Formula; Space group; Case; Method; Remark; Calculated band gap [eV]; experimental value
CoPdCu; P-3m1; +0.75% biaxial strain in the (0001) plane; DFT (PBEsol); -; 0.00; -
Sn2Si4C5Ge; Cm; +4.5% shear, axes [010] and [100]; rev-vdW-DF2; -; 0.00; -
TlInS2-II; -; +6.75% shear, axes [0001] and [11-20]; HSE06@PBE; -; 0.90; unstrained TlInS2 (layered, C2/c): band gap 2.28 eV (fundamental absorption edge)
CuPt-ordered InGaP2; R3m; -3.6% equibiaxial strain in (10-10); GW (G₀W₀@PBE); -; 1.17; unstrained Ga0.5In0.5P (CuPt-ordered, R3m): band gap 1.85 eV (298 K, ordered alloy, smallest gap observed)
YSc4N5; R-3m; uniaxial strain ∥ [0001]: +1%; DFT (PBEsol); -; 0.00; -
BiSbSeTe2; -; free-standing 2D crystal, ε_biax = +2% in plane; HSEsol; -; 0.90; -
In2BrI; Cm; +2% equibiaxial strain in (001); HSE06@PBE; doubtful: the k-points may have missed a band edge, or a crossing of bands; 0.89; -
NaLiNb2S6; R32; -; DFT (PBEsol); -; 0.00; -
SnSb2Te4; -; free-standing 2D crystal; HSE06@PBE; -; 0.72; -
In2GaN2As; P3m1; +2% uniaxial strain along [0001], other dimensions held; DFT (r2SCAN); -; 0.00; -
AgLiClBr; P3m1; +2% equibiaxial strain in (10-10); HSE06@PBE; -; 3.34; -
GeSi3; P-4m2; -3% equibiaxial strain in (001); GFN1-xTB (tight binding); -; 0.00; -
BaPbHf2O6; P4/mmm; -0.8% equibiaxial strain in (001); HSE06@PBE; -; 4.66; -
HfSiC2; R3m; at 3 GPa; DFT (PBE); -; 1.24; -
LiBeAs; P4/nmm; +2.25% biaxial (110) strain at constant perpendicular cell length; GW (G₀W₀@PBE); -; 1.80; -
TiOBr; -; free-standing 2D crystal; hybrid DFT (HSE06); -; 0.00; -